Calculated properties

Q: What does PBEsol give for Mg3WN4 (I-42m)?
A: The calculated E_gap is 2.91 eV.

Q: What does SevenNet-l3i5 (machine-learned potential) give for TaNbNi (P4/nmm)?
A: The G_VRH is 43.35 GPa, the E_Hill is 122.1 GPa, the C11 is 260.4 GPa, the C12 is 197.1 GPa, the C13 is 199.5 GPa and the C33 is 298.6 GPa.

Task: estimate the PBEsol result for AgAuZnSiSe4 (I-4).
Answer: calculated E_gap 0.00 eV

Q: What does PBEsol give for NbCu7 (Fm-3m)?
A: The ρ_calc is 8.944 g cm⁻³, the nearest-neighbor distance averaged over all atoms is 2.604 Å, the a-axis lattice constant is 7.364 Å and the mean bond length between the Cu site and its 12 nearest neighbours is 2.604 Å.

Q: What does RS-DDH give for Ca3In2O6 (I4/mmm)?
A: The calculated Eg (direct) is 4.139 eV and the median photon energy hν for optical transitions is 9.796 eV.

Q: What does PBEsol+DMFT give for Ni8AgAu3 (P-6m2)?
A: The largest local d moment surviving at long times in the paramagnet is 0.488 μ_B, the maximum instantaneous local moment of a d shell is 1.033 μ_B and the mass enhancement factor is 3.058.

Q: What does SevenNet-0 (machine-learned potential) give for SnSi2O6 (C222) (P2 order with 67% unlike pairs) (remark: doubtful: a label or description may not fit the structure that was computed)?
A: The energy relative to the C222 ordering with 67% unlike pairs is 17.35 meV per atom.

Task: estimate the SOGGA result for NbCu2Al (P6_3/mmc).
Answer: ΔEf -0.09 eV/atom

Q: What does HSE12s give for Ir3Si2 (P-3m1) (-2% biaxial strain in the (0001) plane)?
A: The calculated E_gap is 0.00 eV.

Task: estimate the r2SCAN0 result for BaCuPO4 (I-4).
Answer: calculated Eg (direct) 4.155 eV

Task: estimate the LDA result for HgInGa4S8 (P-42m).
Answer: density of states within about 0.4 eV of the Fermi energy 0.181 states/eV per atom

Task: estimate the PET-OMAD-S (machine-learned potential) result for Li2Sn3SiTe6 (C2/m).
Answer: bulk modulus K 40 GPa

Task: estimate the PBEsol result for RbO3I (R3m).
Answer: average volume per atom 17.9 A^3/atom
Experimentally, RbO3I (Pm-3m) has a volume of 18.47 Å³/atom (diffraction).

Task: estimate the LDA (VWN)+SOC result for La2AsBi (P4/mmm) (on the lattice of Y2AsBi).
Answer: calculated E_gap 0.00 eV

Task: estimate the PBEsol result for SrNiCl6 (R-3).
Answer: softest optical mode frequency at q = 0 (negative if unstable) 67.94 cm^-1

Task: estimate the r2SCAN result for K2HgCl4 (C2/m) (remark: doubtful).
Answer: harmonic average of the effective mass of holes over crystal directions 1.526 m_0

Task: estimate the HSE06 result for K4Cu2AsSb (Amm2).
Answer: calculated Eg (direct) 1.903 eV and harmonic average of the effective mass of holes over crystal directions 1.416 m_0

Task: estimate the SG4 result for Bi5SbS4Te5 (P3m1) (-1% biaxial strain in the (0001) plane).
Answer: calculated Eg (direct) 0.214 eV

Q: What does RPA@r2SCAN give for Zr2NbSb (P4/mmm)?
A: The ΔEf is -0.47 eV/atom.

Q: What does PBEsol give for Pd5Ga (Pmmn)?
A: The θD^el is 252.6 K.

Q: What does r2SCAN+SOC give for La3Pt3InGaSn (Pm)?
A: The density of states within about 0.2 eV of the Fermi energy is 0.566 states/eV per atom.

Task: estimate the r2SCAN+SOC result for UAsTe (P4/nmm).
Answer: density of states within about 0.2 eV of the Fermi energy 1.011 states/eV per atom, maximum local spin moment 2.273 μ_B and maximum absolute local orbital moment 1.375 μ_B
In the lab, UAsTe (UGeTe type, I4/mmm) shows an ordered moment of 1.6 μB (for U).

Task: estimate the r2SCAN+rVV10 result for Mo2TiSe3Te3 (Cm).
Answer: ρ_calc 6.649 g cm⁻³, nearest-neighbor distance averaged over all atoms 2.565 Å, a-axis lattice constant 14.42 Å, b-axis lattice constant 3.485 Å, c 9.118 Å and β angle of the conventional unit cell 110.5 °

Q: What does r2SCAN give for KScSiSe2S2 (P2_1) (remark: doubtful)?
A: The electron effective mass m* is 1.55 m_0.

Q: What does HSE06 give for Pt3Ir2PdNi6 (Pmm2) (remark: doubtful: the cell isn't fully relaxed)?
A: The ΔEf is -0.17 eV/atom.

Task: estimate the PBEsol result for Cu4AuIn (C2/m).
Answer: calculated E_gap 0.00 eV

Task: estimate the HSE06 result for ordered Sr0.25Ca0.75O (Pm-3m).
Answer: calculated Eg (direct) 5.026 eV, G_VRH 73.47 GPa, E_Hill 181.6 GPa, C11 215.1 GPa, C12 64.21 GPa and C44 72.19 GPa

Task: estimate the MACE-MPA-0 (machine-learned potential) result for RuCo6 (C2/m) (remark: without LO-TO splitting).
Answer: highest-frequency Γ mode without LO–TO splitting 208 cm^-1

Q: What does PET-OMAD-S (machine-learned potential) give for CaLaAuCd (F-43m)?
A: The softest optical mode frequency at q = 0 (negative if unstable) is 53.58 cm^-1.

Task: estimate the PBEsol result for rhombohedral BiFeO3 (R3c).
Answer: harmonic average of the effective mass of holes over crystal directions 2.931 m_0 and maximum local spin moment 3.521 μ_B
In the lab, it shows an ordered moment of 3.9 μB (for Fe, give or take 0.2, including the spin that spreads onto neighbouring oxygen, at 5 K, by inelastic neutron scattering, on a single crystal).

Q: What does r2SCAN give for AgCu3Au3In (P-6m2) (at 6 GPa)?
A: The average volume per atom is 15.3 A^3/atom.

Q: What does r2SCAN give for InAl2Ga2Sb5 (Cm) (Cm order)?
A: The ΔEf is -0.23 eV/atom.